DFT results

We ran DFT-r2SCAN on Na3LiFe4O8 [C2/m] and found that its largest on-site spin moment is 4.100 μ_B.
When trigonal CuO₆Zn₅ [P3m1, #156] is calculated with WC, the largest on-site spin moment is 0.018 μ_B.
When hexagonal Nb₄Ni₃Zn₅ [P6₃/mmc, #194] is calculated with DFT-PBE, the largest on-site spin moment is 0.010 μ_B.
We ran DFT-r2SCAN on tetragonal BiNaNi₂O₄ [P4/nmm, #129] and found that its largest on-site spin moment is 0.000 μ_B.
We ran DFT-PBE on hexagonal MnNa₆O₄ [P6₃mc, #186] and found that its largest on-site spin moment is 4.106 μ_B.
When tetragonal CoF₆NaPt [P4₂nm, #102] is calculated with DFT-r2SCAN, the largest on-site spin moment is 2.750 μ_B.
We ran LDA+U on monoclinic Cl₂Mn [C2/m, #12] ((001)-plane biaxial strain: -3%) and found that its largest on-site spin moment is 4.568 μ_B.
We ran DFT-PBE on hexagonal Al₉FeHg₃Si₅ [P-62m, #189] and found that its largest on-site spin moment is 0.000 μ_B.
When triclinic NiO₆Ta₂ [P-1, #2] is calculated with PBEsol0, the largest on-site spin moment is 1.687 μ_B. Measurements on NiO6Ta2 (tri-rutile, P42/mnm) find an ordered moment of 1.93 μB (for Ni, 2 K, neutron powder diffraction).
We ran DFT-PBEsol on AuCrO2 [C2/m] and found that its largest on-site spin moment is 2.885 μ_B.
When rhombohedral Mn₂NiO₆Sn [R3, #146] ((0001)-plane biaxial strain: -1.5%) is calculated with HSE03, the largest on-site spin moment is 4.226 μ_B.
We ran PBE+U on orthorhombic NiO₄S [Cmcm, #63] and found that its largest on-site spin moment is 1.820 μ_B. In experiments on it, the ordered moment is 2.1 μB (CrVO4 type, for Ni, neutron diffraction).
We ran DFT-PBEsol on TlNaNiF4 [I4mm] and found that its largest on-site spin moment is 1.682 μ_B.
We ran AM05 on cubic perovskite CoLaO₃ (remark: doubtful) and found that its largest on-site spin moment is 1.375 μ_B.
We ran DFT-r2SCAN on orthorhombic Cu₃F₁₂FeRb₄ [Amm2, #38] and found that its largest on-site spin moment is 4.260 μ_B.
When orthorhombic DyMnSi [Pnma, #62] is calculated with DFT-PBE, the largest on-site spin moment is 4.702 μ_B. Experiment gives it an ordered moment of 9.1 μB (for Dy, give or take 0.2, at 2 K, by neutron diffraction, on a powder).
We ran DFT-PBEsol on monoclinic HfO₈Ti₂V [P2, #3] ((010)-plane biaxial strain: +1.6%) and found that its largest on-site spin moment is 0.713 μ_B, its energy relative to the unstrained structure is 5.861 meV per atom and its ⟨σ∥⟩ (tension positive) is 5.613 GPa.
When hexagonal FeO₉Re₂Sr₃ [P6₃mc, #186] is calculated with PBE+U, the largest on-site spin moment is 3.750 μ_B.
When CuCrHfSe4 [P2/m] (-2% uniaxial strain along [001]) is calculated with DFT-PBEsol, the largest on-site spin moment is 2.815 μ_B, the energy relative to the unstrained structure is 2.120 meV per atom and the longitudinal stress in uniaxial tension (+) or compression (−) is -1.718 GPa.
We ran DFT-r2SCAN on orthorhombic CrO₆Sc₂Y [Cmc2₁, #36] and found that its largest on-site spin moment is 2.830 μ_B.
When Bi2Ti2V2O11 [P1] is calculated with DFT-r2SCAN, the largest on-site spin moment is 1.050 μ_B.
We ran r²SCAN0 on triclinic H₄Na₂NiO₁₀Se₂ [P-1, #2] ((100)-plane biaxial strain: +2%) and found that its largest on-site spin moment is 1.799 μ_B.
When cubic EuTe [Fm-3m, #225] is calculated with r²SCAN+rVV10, the largest on-site spin moment is 6.559 μ_B, the Poisson's ratio from the Hill-averaged bulk and shear moduli is 0.237, the longitudinal wave speed cL in a polycrystal is 3.254 km s⁻¹, the aggregate shear-wave velocity VS is 1.910 km s⁻¹ and the ΘD (elastic) is 194.3 K. Experimentally, it has an ordered moment of 6.94 μB (NaCl type, for Eu, extrapolated to 0 K) and a Debye temperature of 189 K (single crystal, from elastic constants, from ultrasonic elastic constants at 77.6 K).
We ran rev-vdW-DF2 on rhombohedral Br₃Cl₃CrFe [R3, #146] and found that its largest on-site spin moment is 3.703 μ_B.